Q: What does PET-OMAD-S (machine-learned potential) give for Ca2N2Cl in C2/c?
A: The B$_{0}$ is 52 GPa.

Q: What does PBEsol give for L12 FePt$_{3}$ (remark: not the ground state)?
A: The mean density of states in a window of roughly ±0.4 eV centred on E$_{F}$ is 1.101 states/eV per atom, the degree of spin polarisation around E$_{F}$ is -40.49 % and the maximum site-projected spin moment is 3.237 μB.
Measurements on it find an ordered moment of 3.3 μB (for Fe).

Q: What does r2SCAN give for In$_{4}$RhCu intermetallic in #97?
A: The lowest zone-center optical phonon frequency (negative if imaginary) is 77.53 1/cm.

Task: estimate the r2SCAN result for ZrNbCN in #51.
Answer: electron-phonon resistivity at 300 K 26.6 μΩ-cm

Task: estimate the r2SCAN+D3(BJ) result for Bi4As2Se3 in P-3m1.
Answer: calculated lowest direct bandgap 0.527 eV

Task: estimate the r2SCAN result for Tl$_{2}$TaSI$_{5}$ in #107.
Answer: calculated electronic band gap 0.94 eV

Q: What does r2SCAN give for Cd$_{2}$SnGeAs$_{4}$ in #121?
A: The ΔE$_{f}$ is -0.14 eV per atom.

Task: estimate the PBEsol result for InGeTe2 in R-3m (+3% biaxial strain in the (0001) plane, other dimensions held).
Answer: lowest zone-center optical phonon frequency (negative if imaginary) 33.32 1/cm

Task: estimate the HSE06 result for InAl3P2Sb2 in Cm.
Answer: smallest first-neighbour distance of antimony 2.606 Å and largest Sb–ligand distance in the first coordination shell 2.754 Å

Q: What does r2SCAN give for LiRhF6 in R-3?
A: The calculated electronic band gap is 0.00 eV.

Q: What does PBEsol give for Pb3SnSTe3 in R3m (-1% uniaxial strain along [0001]) (remark: without LO-TO splitting)?
A: The highest phonon wavenumber at q = 0 (without LO–TO splitting) is 181 1/cm.

Task: estimate the AM05 result for Mo$_{3}$Al$_{5}$ intermetallic in #42.
Answer: calculated electronic band gap 0.00 eV

Task: estimate the SevenNet-0 (machine-learned potential) result for ordered Sr$_{0.5}$Ca$_{0.5}$S$_{2}$ in #13.
Answer: ΔE$_{f}$ -1.32 eV per atom

Task: estimate the AM05 result for cubic BAs in F-43m (at 12 GPa).
Answer: calculated electronic band gap 1.03 eV
Experiment gives BAs (cubic (zinc blende), F-43m) at ambient pressure a band gap of 1.82 eV (single crystal, 300 K, UV-visible absorption).

Task: estimate the PBEsol result for TaMo$_{7}$ intermetallic in #229 (remark: without LO-TO splitting).
Answer: highest phonon wavenumber at q = 0 (without LO–TO splitting) 267 1/cm

Task: estimate the PBEsol result for ordered Rb$_{0.8}$Li$_{0.2}$H in #166 (remark: doubtful).
Answer: electron effective mass m* 0.46 mₑ

Task: estimate the SCAN+rVV10 result for barium niobium oxide (Ba$_{2}$Nb$_{2}$O$_{7}$) in #12.
Answer: orientationally averaged effective hole mass (harmonic average) 2.562 mₑ

Q: What does LDA give for titanium tantalum vanadium germanide (TiTaV$_{2}$Ge$_{2}$) in #99?
A: The mean density of states in a window of roughly ±0.2 eV centred on E$_{F}$ is 0.443 states/eV per atom.

Q: What does DD-RSH-CAM give for chalcopyrite CuBS$_{2}$?
A: The calculated electronic band gap is 3.05 eV.
Measurements on it find an optical gap of 3.61 eV (at an unstated temperature, by diffuse reflectance, on a powder).

Task: estimate the PBEsol result for MoNiAs in P-62m.
Answer: elastic stiffness constant C$_{44}$ 99.23 GPa, ν$_{H}$ 0.331, polycrystalline longitudinal sound velocity 6.020 km s⁻¹, polycrystalline transverse sound velocity 3.028 km s⁻¹ and elastic-constant Debye temperature T$_{D}$ 428.2 K

Task: estimate the PBEsol result for SrMgHfPt$_{2}$ intermetallic in #119.
Answer: atomic volume 22.0 Å³/atom

Q: What does r2SCAN give for strontium lead selenide (Sr$_{3}$PbSe$_{4}$) in #123 (+0.5% biaxial strain in the (001) plane) (remark: without LO-TO splitting)?
A: The highest phonon wavenumber at q = 0 (without LO–TO splitting) is 160 1/cm.

Task: estimate the HSE06 result for vanadium ditelluride in #187 (-1% biaxial strain in the (0001) plane).
Answer: maximum site-projected spin moment 1.434 μB

Task: estimate the PBEsol+D3(BJ) result for KH$_{2}$I in #59.
Answer: orientationally averaged effective hole mass (harmonic average) 1.361 mₑ